Calculated properties

Mg8Au6Al [R-3] by DFT (r2SCAN) -> E_f -0.54 eV/atom
Li2SrAl2Ge2 (10-17) [R-3m] by DFT (r2SCAN) -> surface energy γ 0.73 J m⁻²
HfTiC2 [R-3m] by DFT (r2SCAN) -> shear modulus 189 GPa, Young's modulus of elasticity 453 GPa
Ti7Sn3H2 [Cmmm] by DFT (PBEsol) -> theoretical density 6.48 g cm⁻³, energy above the convex hull of competing phases 1 meV per atom, density of states at the Fermi level 0.77 per eV per atom
Ca3Al2O6 [P21] by r2SCANh -> calculated band-gap energy 5.66 eV
Ni2Mn3O8 [C2/m] by DFT (PBEsol) -> average linear CTE at room temperature from full quasi-harmonic PBEsol calculations 7.5 ×10⁻⁶ K⁻¹, fraction of the positive expansion contribution compensated by NTE modes (mode Grüneisen parameter γi < 0) at room temperature, calculated with PBEsol 1 %
CaMnO2Cl [C2/m] by DFT (r2SCAN) -> theoretical density 3.35 g cm⁻³, energy above the convex hull of competing phases 10 meV per atom, atomization energy per atom 5.02 eV/atom
Tm3CS2 [Immm] by DFT (r2SCAN) -> E_f -1.82 eV/atom
rhombohedral GeTe by r2SCAN+D4 -> average volume per atom 28.0 Å3/atom; vs lab value: GeTe (Fm-3m): volume = 27.27 Å³/atom (diffraction)
Ce3Al [P63/mmc] by DFT (r2SCAN) -> E_f -0.21 eV/atom; vs lab value: formation enthalpy = -108 kJ/mol (powder, 300 K, direct isoperibol calorimetry)
Cu2CdSiTe2Se2 [C2], temperature: 300, bands: hse06, carriers: holes, doping: 19 by derived from AMSET without the carriers' screening of phonons (r2SCAN's bands fitted to HSE06's, with spin-orbit coupling), and from the phonons' Boltzmann equation (r2SCAN) -> peak p-type ZT at room temperature with the calculated lattice thermal conductivity 0.057
V7Pd [Im-3m] by DFT (r2SCAN) -> average volume per atom 13.3 Å3/atom